{"compound": "PdTa₂S₄Se₂", "space_group": "C2/m", "system": "sheet, 2 layers", "method": "LDA", "work function [eV]": 5.71}
{"compound": "BAl2P2As", "space_group": "Imm2", "system": "(100) surface, 9.2 Å film", "method": "PBEsol", "electron affinity [eV]": 4.73}
{"compound": "ordered PtSe₁.₂₅S₀.₇₅", "system": "sheet", "method": "PBE", "formation energy [eV per atom]": -0.39}
{"compound": "tetragonal germanium oxide", "system": "(100) surface plane, 8.9 Å film", "method": "RPBE", "remark": "doubtful: it includes the strain energy of another functional's geometry", "surface energy [J/m²]": 0.51}
{"compound": "LaIrSi3", "space_group": "I4mm", "system": "Ag substituting for Ir, 1 in 5", "method": "PET-OMat-S (machine-learned potential)", "substitution energy [eV]": 2.71}
{"compound": "ordered Al₀.₅In₁.₅GaTe₂S₂", "space_group": "Pm", "system": "neutral antisite gallium on the sulfur sublattice (site 2 of 4), 28-atom cell", "method": "PBE", "density of states within about 0.4 eV of the Fermi level [states/eV per atom]": 0.263}
{"compound": "MnNi₂Ge₂", "space_group": "Cmcm", "system": "(001) surface plane, 5.0 Å film", "method": "PBE", "magnetic moment [μB per atom]": 0.63}
{"compound": "B₆AsN₅", "space_group": "P31m", "method": "GFN1-xTB (tight binding)", "bulk modulus [GPa]": 312}
{"compound": "Rh₃Co₇", "space_group": "P3m1", "method": "PBEsol", "formation energy [eV per atom]": 0.07}
{"compound": "MnNiTe₂", "space_group": "P3̄m1", "system": "(101̄0) surface plane, 3.5 Å film", "method": "PBE", "surface energy [J/m²]": 0.40}
{"compound": "GeSc₂SeTe₃", "space_group": "Imm2", "system": "(010) surface plane, 5.9 Å film", "method": "PBE", "surface energy [J/m²]": 0.18}
{"compound": "defect stannite zinc indium selenide", "method": "PBE+D3(BJ)", "volume [Å³ per atom]": 27.4, "experiment": "ZnIn2Se4 (I-4): volume 26.60 Å³/atom (diffraction)"}
{"compound": "TlAg₃", "space_group": "Fm3̄m", "method": "MACE-MPA-0 (machine-learned potential)", "formation energy [eV per atom]": 0.10}
{"compound": "antifluorite dimagnesium plumbide", "system": "(111) surface plane, 8.0 Å film", "method": "PBEsol", "electron affinity [eV]": 3.33}
{"compound": "ordered Ba₀.₅Ca₀.₅Ga₄", "space_group": "Cmmm", "method": "LDA", "remark": "doubtful: it includes the strain energy of another functional's geometry", "formation energy [eV per atom]": -0.40}
{"compound": "2H-WSSe", "space_group": "P63mc", "system": "sheet, 2 layers", "method": "r²SCAN+D3(BJ)", "electron effective mass [electron masses]": 0.33}